When a neutral missing Cd atom (next to 2 S and 2 Se) in Cd2Zn2S3Se (Pmm2) (32-atom cell) is calculated with PBE, the calculated largest energy gap near the Fermi level is 1.178 eV and the calculated energy separation between the highest filled and lowest empty states is 0.000 eV.
We ran LDA on a Re dopant on a W site in 2H-WSSe (1 in 8) and found that its calculated largest energy gap near the Fermi level is 0.540 eV and its calculated energy separation between the highest filled and lowest empty states is 0.000 eV. When WSSe (P3m1) is measured, the optical gap is 1.89 eV (film, 1 layer, 4 K, reflectance contrast and photoluminescence).
When an In dopant on a Pt site in vacancy-ordered double perovskite Cs2PtBr6 (1 in 4) is calculated with r2SCAN, the calculated largest energy gap near the Fermi level is 1.512 eV and the calculated energy separation between the highest filled and lowest empty states is 0.000 eV. As measured, undoped Cs2PtBr6 (Fm-3m) has an optical gap of 1.88 eV (powder).
We ran PBE on a neutral missing S atom (site 1 of 2) in a sheet of Zr2S2SeTe (36-atom cell) and found that its calculated largest energy gap near the Fermi level is 0.451 eV and its calculated energy separation between the highest filled and lowest empty states is 0.000 eV.
We ran PBE on a Ta dopant on a Hf site (site 1 of 2) in Hf3ZrO8 (P-4m2) (16.7% Ta) and found that its calculated largest energy gap near the Fermi level is 3.793 eV and its calculated energy separation between the highest filled and lowest empty states is 0.000 eV.
We ran HSEsol on WMoSe2Te2 (P-6m2) and found that its calculated largest energy gap near the Fermi level is 0.603 eV and its calculated energy separation between the highest filled and lowest empty states is 0.603 eV.
We ran PBE0@PBE on 2H-MoSSe (P6_3mc) (under +1.5% of biaxial strain in the (0001) plane) and found that its calculated largest energy gap near the Fermi level is 1.785 eV and its calculated energy separation between the highest filled and lowest empty states is 1.785 eV. Measurements on MoSSe (P3m1) find a band gap of 1.96 eV (film, 1 layer, 13 K, scanning tunnelling spectroscopy).
When Au substituting for Mg in MgInAlO4 (R3m) (1 in 4) is calculated with HSE06@PBE (remark: doubtful), the calculated largest energy gap near the Fermi level is 1.626 eV.
When a F dopant on an O site (4-fold site) in Na4SeSO8 (F222) (1 in 16) is calculated with HSE06@PBE, the calculated largest energy gap near the Fermi level is 3.322 eV, the calculated energy separation between the highest filled and lowest empty states is 2.066 eV, the net spin magnetisation per cell is 1 μ_B and the maximum atom-resolved spin moment is 0.157 μ_B.
We ran LDA on a neutral As antisite on the P site (site 6 of 6) in Al5InGa2P6As2 (P1) (32-atom cell) and found that its calculated largest energy gap near the Fermi level is 1.392 eV and its calculated energy separation between the highest filled and lowest empty states is 1.392 eV.
We ran HSE06@PBE on BaZnBO3F (P-6) and found that its calculated largest energy gap near the Fermi level is 5.375 eV and its calculated energy separation between the highest filled and lowest empty states is 5.375 eV. In the lab, it shows an optical gap of 5.56 eV (UV cut-off).
We ran HSEsol on In substituting for Ge in SnGe2Si3N8 (C2/m) (12.5% In) (remark: doubtful: the moment doesn't fit the electron count, so bands are partly filled on this k-mesh) and found that its calculated largest energy gap near the Fermi level is 2.101 eV, its calculated energy separation between the highest filled and lowest empty states is 0.000 eV, its net spin magnetisation per cell is 0.750 μ_B and its maximum atom-resolved spin moment is 0.117 μ_B.
We ran r2SCAN on a neutral Cd antisite on the Zn site (site 1 of 2) in MgCd3Zn2O6 (P3m1) (36-atom cell) and found that its calculated largest energy gap near the Fermi level is 0.416 eV and its calculated energy separation between the highest filled and lowest empty states is 0.416 eV.
When Zn2SnSiN4 (Pc) is calculated with BLYP, the calculated largest energy gap near the Fermi level is 1.710 eV and the calculated energy separation between the highest filled and lowest empty states is 1.710 eV.
When a Nb dopant on a Ti site in alpha-PbO2-type TiO2 (12.5% Nb) is calculated with PBE, the calculated largest energy gap near the Fermi level is 2.533 eV and the calculated energy separation between the highest filled and lowest empty states is 0.000 eV. Measurements on TiO2 (Pbcn) find an optical gap of 3.18 eV (nanostructure, roughly, taken as an indirect gap, at an unstated temperature, by EELS and diffuse reflectance, on a nanocrystalline powder).
We ran r2SCAN+rVV10 on a neutral missing O atom (next to 2 Mg and 4 Ni) in MgNiO2 (C2/m) (24-atom cell) (remark: doubtful: the moment doesn't fit the electron count, so bands are partly filled on this k-mesh) and found that its calculated largest energy gap near the Fermi level is 0.497 eV and its calculated energy separation between the highest filled and lowest empty states is 0.000 eV.